Simulation summary

crystal & symmetry & case & experiment & theory & remark & result \\
\hline
Cs2NiBr5 & I4mm & (100) surface, 11.3 Å film & - & DFT-PBEsol & - & E$_{vac}$ − E$_{VBM}$ 5.8 eV \\
zirconium dioxide & Pnma & - & ZrO2 (P21/c): volume = 11.74 Å³/atom (diffraction) & DFT-HSE06 & - & mean atomic volume 14 Å3/atom \\
(110) Rh$_{2}$TaHf$_{3}$ surface & P4/mmm & t$_{film}$ = 6.9 Å & - & DFT-PBEsol & - & WF 4.3 eV \\
SnCaSr & F-43m & - & - & SCAN & - & electron effective mass m* 0.47 m_e \\
V$_{2}$Ta$_{3}$N$_{5}$ & P-6m2 & Va$_\text{Ta}$[0] (site 1 of 2), 40-atom host supercell, chemical potentials taken from the elemental phases & - & r2SCAN+SOC & - & ΔE$_{f}$ 3.7 eV \\
(11-20) Ni$_{5}$PdCo$_{2}$ surface & R3m & t$_{film}$ = 3.8 Å & - & EAM (force field) & - & surface energy per unit area 2.0 J/m^2 \\
Ga$_{2}$S$_{2}$Te & I4$_{1}$md & Fe$_\text{Ga}$, substitution level 1/16 & - & DFT-r2SCAN & - & calculated gap between the highest occupied and lowest unoccupied levels 0.899 eV \\
RuFeSr$_{2}$O$_{6}$ & Fm-3m & - & - & DFT (LDA) & - & density of states N(E) averaged over approximately E$_{F}$ ± 0.4 eV 0.566 states/eV per atom; spin polarisation near the Fermi level 38.80 %; largest local magnetic moment (spin contribution) 3.305 μ_B \\
Ti2MoAu & P4/mmm & (110) surface, 4.5 Å film & - & MACE-MPA-0 (machine-learned potential) & - & surface energy per unit area 1.7 J/m^2 \\
PtPd6Au2 & C2/m & (100) surface, 4.2 Å film & - & DFT-HSE06 & - & calculated E$_{gap}$ 0.0 eV \\
(10-10) Al$_{3}$IrCa$_{3}$Si$_{2}$ surface & P-62m & t$_{film}$ = 11.8 Å & - & DFT-r2SCAN & - & WF 2.9 eV \\
Bi$_{3}$La$_{8}$Te$_{4}$Se & R-3m & Va$_\text{La}$[0] (next to 3 Bi and 3 Te), 32-atom host supercell, chemical potentials taken from the elemental phases & - & optB86b-vdW & doubtful: it includes the strain energy of another functional's geometry & ΔE$_{f}$ 2.5 eV \\
V$_{2}$MnCa$_{2}$O$_{8}$ & C2/m & - & - & DFT-r2SCAN & - & calculated E$_{gap}$ 0.3 eV \\
WMo6 & I4/mmm & - & - & EAM (force field) & - & Hill shear modulus 127.5 GPa; VRH-averaged elastic modulus E 331.4 GPa; c$_{11}$ 465.9 GPa; c$_{12}$ 181.1 GPa; c$_{13}$ 181.3 GPa; c$_{33}$ 466.1 GPa \\
Zr$_{2}$HfS$_{4}$Se$_{2}$ & P-3m1 & Br$_\text{Se}$, substitution level 1/8 & - & rVV10 & doubtful & cell spin magnetic moment 0.145 μ_B; largest local magnetic moment (spin contribution) 0.020 μ_B \\
Sr$_{3}$SeTe$_{2}$ & Immm & - & - & AM05 & - & calculated E$_{gap}$ 2.1 eV \\
CrPO$_{5}$ & P4/n & 2D slab, number of layers: 1 & - & optPBE-vdW & - & E$_{vac}$ − E$_{VBM}$ 7.4 eV \\
MgAuCu2 & I4/mmm & (100) surface, 7.7 Å film & - & DFT-PBEsol & - & surface energy per unit area 1.3 J/m^2 \\
Ni$_{4}$Pt$_{2}$FeMn & Pmm2 & Va$_\text{Mn}$[0], 32-atom simulation cell & - & DFT-r2SCAN & - & density of states N(E) averaged over approximately E$_{F}$ ± 0.4 eV 0.586 states/eV per atom; spin polarisation near the Fermi level -40.28 %; cell spin magnetic moment 38.54 μ_B; largest local magnetic moment (spin contribution) 3.881 μ_B \\
4Hb-tantalum(IV) sulfide & - & Gd$_\text{Ta}$ (site 2 of 2), 6.25% Gd doping & - & rVV10+SOC & - & density of states N(E) averaged over approximately E$_{F}$ ± 0.4 eV 0.509 states/eV per atom; largest local magnetic moment (spin contribution) 6.728 μ_B; maximum absolute m$_{orb}$ over all atomic sites 0.020 μ_B \\
cadmium(II) chloride & R-3m & 2D slab, 2-layer & - & PBEsol+D3(BJ) & - & electron effective mass m* 0.88 m_e \\
GaRuO$_{4}$ & - & (001) slab, ~8 Å slab cut parallel to {101} of the tetragonal parent structure, with Se occupying the outermost O sites & - & DFT-PBEsol & - & WF 5.1 eV \\
rhombohedral trinickel diselenide & R32 & - & volume = 15.21 Å³/atom (diffraction) & DFT-r2SCAN & - & mean atomic volume 15 Å3/atom \\
GaSc$_{3}$O$_{6}$ & R-3 & Cd$_\text{Sc}$, substitution level 1/12 & - & TM & - & cell spin magnetic moment 1 μ_B; largest local magnetic moment (spin contribution) 0.222 μ_B \\